{"formula": "hexagonal Ge (germanium)", "sg": "P6_3/mmc", "xc": "PBE+SOC", "density of states N(E) averaged over approximately EF ± 0.2 eV [states/eV per atom]": 0.456}
{"formula": "rhombohedral Hf3Si3N8", "sg": "R3", "xc": "PBEsol", "bulk modulus [GPa]": 161}
{"formula": "tetragonal FeSrCO2", "sg": "P4/mmm", "case": "magnetic ordering: ferromagnetic", "xc": "HSE06", "maximum atom-resolved spin moment [Bohr magnetons]": 3.098}
{"formula": "monoclinic AlGa2N3", "sg": "Cm", "xc": "PBEsol", "calculated band gap [eV]": 2.53, "lab value": "AlGa2N3 (alloy, P63mc): band gap = 4.09 eV (film, photoluminescence peak)"}
{"formula": "orthorhombic PbGe7", "sg": "Pmm2", "xc": "PBEsol", "V/N [Å³/atom]": 24.8}
{"formula": "monoclinic ordered Zr0.25Ti0.75Si0.75Ge0.25", "sg": "Pm", "xc": "PBE", "V/N [Å³/atom]": 16.1}
{"formula": "monoclinic ordered Cd0.125Hg0.25Zn0.625Se", "sg": "Pm", "xc": "PET-OMat-S (machine-learned potential)", "V/N [Å³/atom]": 26.1}
{"formula": "orthorhombic FeCsS2", "sg": "Immm", "xc": "PBE0", "net magnetic moment μ [μB/atom]": 0.00}
{"formula": "hexagonal ordered Hf0.5Zr0.5N", "sg": "P-6m2", "xc": "PET-OMat-S (machine-learned potential)", "C44 [GPa]": 113.3, "Poisson's ratio νH in the Hill approximation": 0.253, "vL (polycrystal) [km s⁻¹]": 6.404, "polycrystalline shear wave velocity [km s⁻¹]": 3.684, "Debye temperature from elastic constants [K]": 533.0}
{"formula": "trigonal VTiS4", "sg": "P-3m1", "case": "in the unit cell of TiSnS4", "xc": "PBE", "maximum atom-resolved spin moment [Bohr magnetons]": 1.148}
{"formula": "tetragonal ordered PbZr0.5Ti0.5O3", "sg": "P4mm", "xc": "GW (G₀W₀@PBE)", "calculated smallest direct gap [eV]": 3.565}
{"formula": "trigonal TiSeTe", "sg": "P-3m1", "case": "+2% (0001) biaxial strain", "xc": "PBE+D3(BJ)", "V/N [Å³/atom]": 24.0}